Computed values

- BiSbTe3 (R3m, no. 160), two-dimensional crystal, 3 layers thick: HSE06@PBE (remark: doubtful) IP 4.7 eV
- Mg2Cd2Zn2S5O (Cm, no. 8): PBE+D3(BJ) average volume per atom 21 Å³/atom
- SnGeBi4Se8, Pb on the Bi site (Pb_Bi) (site 3 of 4) in a sheet, 12.5% Pb-doped: r2SCAN meta-GGA thickness d from the bottommost to the topmost atom 10.76 Å, average bond length at the dopant site (6 nearest neighbors) 3.056 Å, areal strain based on area per atom 0.546 %
- KNa5Sb2O8 (P2, no. 3): MACE-MPA-0+D3(BJ) (machine-learned potential) heat of formation -1.9 eV per atom
- AlN(10-10) surface, 5.4 Å thick: PBE0@PBE calculated E_gap 4.5 eV; vs lab value: bulk AlN (2H, P63mc): band gap 6.2 eV (300 K)
- In3P2As(010) surface (Imm2, no. 44), 6.3 Å thick: HSE06@PBE calculated E_gap 1.0 eV
- NbSe2 (P6_3/mmc, no. 194): DFT-LDA (remark: doubtful: it includes the strain energy of another functional's geometry) heat of formation -0.9 eV per atom
- ordered Cd0.5Zn0.5S (P-4m2, no. 115), Bi on the Cd site (Bi_Cd), biaxial ε_∥ = -1.5% on (001), doping level 1/8: DFT (PBE) largest local magnetic moment (spin contribution) 0.227 Bohr magnetons
- Mn2HfTiO6 (R3, no. 146), Zr on the Hf site (Zr_Hf), 1 out of 4: DFT (PBEsol) M_tot per cell 0.000 Bohr magnetons, largest local magnetic moment (spin contribution) 4.495 Bohr magnetons
- Li16Nb2N8O (R-3): PBE0@PBE calculated widest band gap in the vicinity of the Fermi level 5.204 eV, calculated gap between the highest occupied and lowest unoccupied levels 5.204 eV
- Al(001) surface, 10.0 Å thick: DFT (PBEsol) work function φ 4.3 eV; vs lab value: work function 4.41 eV (fcc, (001) face)
- GaAlNAs(11-20) surface (P3m1, no. 156), 10.6 Å thick: r2SCAN meta-GGA IP 4.7 eV
- ordered Ta0.5Nb0.5C(110) surface (P4/mmm, no. 123), 8.9 Å thick: DFT (PBEsol) surface energy σ 1.8 J/m2
- ordered PbS0.4Se0.6 (C2/m, no. 12), Bi on the Pb site (Bi_Pb) (next to 3 S and 3 Se), 1 out of 15: DFT (PBEsol) (remark: doubtful: it includes the strain energy of another functional's geometry) substitution energy E_sub 0.8 eV
- CoAl2O4 spinel, Zn on the Co site (Zn_Co), 1 out of 4: LDA+U M_tot per cell 2.998 Bohr magnetons, largest local magnetic moment (spin contribution) 2.650 Bohr magnetons
- CdI2, Al on the Cd site (Al_Cd) in a sheet, in-plane strain ε_xx = ε_yy = +2.25%, 25% Al: r2SCAN meta-GGA IP 4.5 eV
- Fe5Ni (Cmmm, no. 65): SevenNet-0 (machine-learned potential) average volume per atom 11 Å³/atom
- CuPt-ordered Ga0.5Al0.5As (R3m, no. 160), neutral Al antisite on the Ga site (Al_Ga), 28-atom supercell, referenced to the pure elements: DFT (PBE) (remark: doubtful: it includes the strain energy of another functional's geometry) formation energy E_f -0.3 eV
- ReMoW2S8, sheet: r2SCAN meta-GGA density of states N(E) averaged over approximately E_F ± 0.4 eV 0.264 states/eV per atom
- Li6SbAs (R-3m), (10-10) surface, 6.5 Å film: vdW-DF-C09 (remark: doubtful: it includes the strain energy of another functional's geometry) surface energy σ 0.9 J/m2
- HfSiO4 (I4_1/amd, no. 141): DFT (PBE) average volume per atom 11 Å³/atom; vs lab value: volume 10.73 Å³/atom (diffraction)
- MgZnSe2 (P3m1): DFT (PBE) calculated E_g (direct) 1.699 eV
- Ba2RuSnO6 (Fm-3m, no. 225): DFT-LDA magnetic moment per atom 0.2 Bohr magnetons per atom
- hexagonal LiO(11-20) surface, 4.7 Å thick: DFT (PBE) surface energy σ 0.9 J/m2
- ordered AlP0.5As0.5 (R3m, no. 160), neutral P antisite on the As site (P_As), cell size N_atoms = 52: DFT (PBE) calculated widest band gap in the vicinity of the Fermi level 1.436 eV, calculated gap between the highest occupied and lowest unoccupied levels 1.436 eV
- TiZrSnSiO8 (P-1): r2SCAN meta-GGA (remark: doubtful: it includes the strain energy of another functional's geometry) heat of formation -2.9 eV per atom
- AlBN2 (P-4m2, no. 115), C on the N site (C_N), 1 out of 16: HSE06@PBE (remark: doubtful) calculated widest band gap in the vicinity of the Fermi level 1.815 eV
- Ta2MoCo(110) surface (Fm-3m, no. 225), 8.8 Å thick: EAM (force field) surface energy σ 2.0 J/m2
- PbFCl-type GdOBr: DFT (PBE) largest local magnetic moment (spin contribution) 6.772 Bohr magnetons
- Si3GeSn2(100) surface (Imm2, no. 44), 4.1-Å-thick slab passivated with hydrogen: DFT (PBEsol) CBM depth below vacuum 3.5 eV
- Ga3SbS4 (I4/mmm, no. 139), Mn on the Sb site (Mn_Sb), 1 out of 4: DFT (PBEsol) lattice parameter along the a axis 5.310 Å, c-axis lattice parameter 10.60 Å, average bond length at the dopant site (6 nearest neighbors) 2.501 Å, ΔV_atom/V_atom -3.175 %
- ZnAgZr4 (Cmmm, no. 65): DFT (PBE) density of states N(E) averaged over approximately E_F ± 0.4 eV 0.919 states/eV per atom, energy of mixing ΔE_mix (reference states: ZnZr2 and AgZr2, both in space group I4/mmm) 15.40 meV/atom